Computed values

CuNi$_3$Ca$_2$Ge$_2$ (P3m1, No. 156) by DFT-PBEsol → stiffness matrix element C33 102.5 GPa, stiffness matrix element C44 21.04 GPa, largest normal-mode wavenumber at the simulation cell's Brillouin-zone center 275.2 1/cm, Poisson's ratio ν$_H$ in the Hill approximation 0.274, isotropic aggregate V$_P$ 4.885 km s⁻¹, isotropic aggregate V$_S$ 2.724 km s⁻¹
CsRbMg2Sb2 (P4mm) by DFT-HSE06 → stiffness matrix element C33 22.45 GPa, stiffness matrix element C44 8.52 GPa, Poisson's ratio ν$_H$ in the Hill approximation 0.227, isotropic aggregate V$_P$ 2.990 km s⁻¹, isotropic aggregate V$_S$ 1.777 km s⁻¹, θ$_D$ from the mean sound velocity 178.0 K
CuLaSi (P6$_3$/mmc, No. 194) by DFT-PBEsol → stiffness matrix element C33 104.8 GPa, stiffness matrix element C44 50.72 GPa, Poisson's ratio ν$_H$ in the Hill approximation 0.283, isotropic aggregate V$_P$ 4.918 km s⁻¹, isotropic aggregate V$_S$ 2.704 km s⁻¹, θ$_D$ from the mean sound velocity 326.7 K
Ga$_3$Rh$_2$Ir (P4/mmm, No. 123) by DFT-PBEsol → stiffness matrix element C33 292.4 GPa, stiffness matrix element C44 76.87 GPa, Poisson's ratio ν$_H$ in the Hill approximation 0.360, isotropic aggregate V$_P$ 5.028 km s⁻¹, isotropic aggregate V$_S$ 2.354 km s⁻¹, θ$_D$ from the mean sound velocity 331.0 K
CuNiLa$_2$As$_2$ (P$\bar{6}$m2, No. 187) by DFT-HSE06 → stiffness matrix element C33 142.3 GPa, stiffness matrix element C44 44.16 GPa, largest normal-mode wavenumber at the simulation cell's Brillouin-zone center 231.2 1/cm, Poisson's ratio ν$_H$ in the Hill approximation 0.275, isotropic aggregate V$_P$ 4.729 km s⁻¹, isotropic aggregate V$_S$ 2.633 km s⁻¹
Zn$_2$Ni$_2$Ge (P$\bar{3}$m1, No. 164) by DFT-PBEsol → stiffness matrix element C33 238.3 GPa, stiffness matrix element C44 56.43 GPa, Poisson's ratio ν$_H$ in the Hill approximation 0.313, isotropic aggregate V$_P$ 5.261 km s⁻¹, isotropic aggregate V$_S$ 2.746 km s⁻¹, θ$_D$ from the mean sound velocity 385.9 K
NbSeS (R3m, No. 160), (1,1) superlattice by rVV10 → stiffness matrix element C33 57.01 GPa, stiffness matrix element C44 10.13 GPa, Poisson's ratio ν$_H$ in the Hill approximation 0.279
FeLaGe (P4/nmm, No. 129) by DFT-r2SCAN → stiffness matrix element C33 64.68 GPa, stiffness matrix element C44 18.95 GPa, Poisson's ratio ν$_H$ in the Hill approximation 0.269, isotropic aggregate V$_P$ 3.935 km s⁻¹, isotropic aggregate V$_S$ 2.214 km s⁻¹, θ$_D$ from the mean sound velocity 267.4 K
Mg2RuAg (P4/mmm) by DFT-HSE06 → stiffness matrix element C33 147.1 GPa, stiffness matrix element C44 70.57 GPa, largest normal-mode wavenumber at the simulation cell's Brillouin-zone center 313.5 1/cm, Poisson's ratio ν$_H$ in the Hill approximation 0.265, isotropic aggregate V$_P$ 5.139 km s⁻¹, isotropic aggregate V$_S$ 2.906 km s⁻¹
SiGeS$_4$ (P$\bar{3}$m1, No. 164), (1,1) superlattice by DFT (LDA) → stiffness matrix element C33 34.42 GPa, stiffness matrix element C44 12.64 GPa, Poisson's ratio ν$_H$ in the Hill approximation 0.220
NiPtIr$_2$ (I$\bar{4}$m2, No. 119) by DFT-PBEsol → stiffness matrix element C33 504.5 GPa, stiffness matrix element C44 186.3 GPa, largest normal-mode wavenumber at the simulation cell's Brillouin-zone center 225.7 1/cm, Poisson's ratio ν$_H$ in the Hill approximation 0.294, isotropic aggregate V$_P$ 5.199 km s⁻¹, isotropic aggregate V$_S$ 2.806 km s⁻¹
RuNb$_5$Si$_2$ (P$\bar{4}$m2, No. 115) by DFT-PBEsol → stiffness matrix element C33 431.5 GPa, stiffness matrix element C44 96.21 GPa, largest normal-mode wavenumber at the simulation cell's Brillouin-zone center 319.4 1/cm, Poisson's ratio ν$_H$ in the Hill approximation 0.277, isotropic aggregate V$_P$ 6.623 km s⁻¹, isotropic aggregate V$_S$ 3.679 km s⁻¹
Ta6AgAu (P4/mmm), 1 + 1 superlattice by BEEF-vdW → stiffness matrix element C33 200.8 GPa, stiffness matrix element C44 75.88 GPa, Poisson's ratio ν$_H$ in the Hill approximation 0.344, isotropic aggregate V$_P$ 4.014 km s⁻¹, isotropic aggregate V$_S$ 1.960 km s⁻¹, θ$_D$ from the mean sound velocity 248.9 K
Pd2Te (P63/mmc) by DFT-r2SCAN → stiffness matrix element C33 145.7 GPa, stiffness matrix element C44 49.31 GPa, Poisson's ratio ν$_H$ in the Hill approximation 0.392, isotropic aggregate V$_P$ 4.011 km s⁻¹, isotropic aggregate V$_S$ 1.688 km s⁻¹, θ$_D$ from the mean sound velocity 211.1 K
CsZnP (P63/mmc) by DFT-r2SCAN → stiffness matrix element C33 67.42 GPa, stiffness matrix element C44 16.77 GPa, largest normal-mode wavenumber at the simulation cell's Brillouin-zone center 314.0 1/cm, Poisson's ratio ν$_H$ in the Hill approximation 0.220, isotropic aggregate V$_P$ 4.081 km s⁻¹, isotropic aggregate V$_S$ 2.446 km s⁻¹
Mo$_2$C (P$\bar{3}$m1, No. 164) by HSEsol → stiffness matrix element C33 556.6 GPa, stiffness matrix element C44 164.5 GPa, Poisson's ratio ν$_H$ in the Hill approximation 0.263, isotropic aggregate V$_P$ 7.717 km s⁻¹, isotropic aggregate V$_S$ 4.374 km s⁻¹, θ$_D$ from the mean sound velocity 631.5 K [lab value: Mo2C (Pbcn): Poisson's ratio 0.264 (ultrasonic pulse-echo), longitudinal speed of sound 6.906 km/s (polycrystal, ultrasonic pulse-echo), transverse speed of sound 3.905 km/s (polycrystal, ultrasonic pulse-echo); MoC0.5 (α-Mo2C, orthorhombic, Pbcn): Debye temperature 473 K (calorimetric, carbon ordered, low-temperature heat capacity)]
hcp Ag by DFT-HSE06 → stiffness matrix element C33 143.6 GPa, stiffness matrix element C44 21.61 GPa, Poisson's ratio ν$_H$ in the Hill approximation 0.359, isotropic aggregate V$_P$ 3.516 km s⁻¹, isotropic aggregate V$_S$ 1.649 km s⁻¹, θ$_D$ from the mean sound velocity 211.9 K [lab value: Ag (Fm-3m): Poisson's ratio 0.367 (293 K, isotropic aggregate), longitudinal speed of sound 3.65 km/s (298 K), transverse speed of sound 1.59 km/s (293 K, isotropic solid); Ag (fcc, Fm-3m): Debye temperature 215 K (298 K)]
CaSrRb$_2$P$_2$ (P$\bar{4}$m2, No. 115) by BEEF-vdW → stiffness matrix element C33 35.34 GPa, stiffness matrix element C44 5.21 GPa, largest normal-mode wavenumber at the simulation cell's Brillouin-zone center 220.4 1/cm, Poisson's ratio ν$_H$ in the Hill approximation 0.297, isotropic aggregate V$_P$ 3.515 km s⁻¹, isotropic aggregate V$_S$ 1.888 km s⁻¹
ZnRbP (P6$_3$/mmc, No. 194) by DFT-r2SCAN → stiffness matrix element C33 60.34 GPa, stiffness matrix element C44 18.03 GPa, Poisson's ratio ν$_H$ in the Hill approximation 0.215, isotropic aggregate V$_P$ 4.530 km s⁻¹, isotropic aggregate V$_S$ 2.731 km s⁻¹, θ$_D$ from the mean sound velocity 303.4 K
RuNb$_5$SiGe (P$\bar{4}$m2, No. 115), (2,2) superlattice by DFT-PBEsol → stiffness matrix element C33 419.5 GPa, stiffness matrix element C44 93.30 GPa, Poisson's ratio ν$_H$ in the Hill approximation 0.279, isotropic aggregate V$_P$ 6.385 km s⁻¹, isotropic aggregate V$_S$ 3.535 km s⁻¹, θ$_D$ from the mean sound velocity 467.7 K
Ta2Zr2In2AlGa (P4mm), 1 + 1 superlattice by DFT-PBEsol → stiffness matrix element C33 200.8 GPa, stiffness matrix element C44 90.07 GPa, Poisson's ratio ν$_H$ in the Hill approximation 0.303, isotropic aggregate V$_P$ 4.632 km s⁻¹, isotropic aggregate V$_S$ 2.461 km s⁻¹, θ$_D$ from the mean sound velocity 309.0 K
Ca2Pb2AsP (P4mm) by DFT-r2SCAN → stiffness matrix element C33 70.89 GPa, stiffness matrix element C44 19.66 GPa, Poisson's ratio ν$_H$ in the Hill approximation 0.273, isotropic aggregate V$_P$ 3.551 km s⁻¹, isotropic aggregate V$_S$ 1.986 km s⁻¹, θ$_D$ from the mean sound velocity 216.3 K
Ba$_4$GeP (P4/mmm, No. 123) by DFT-PBEsol → stiffness matrix element C33 54.88 GPa, stiffness matrix element C44 5.58 GPa, Poisson's ratio ν$_H$ in the Hill approximation 0.338, isotropic aggregate V$_P$ 2.924 km s⁻¹, isotropic aggregate V$_S$ 1.448 km s⁻¹, θ$_D$ from the mean sound velocity 143.7 K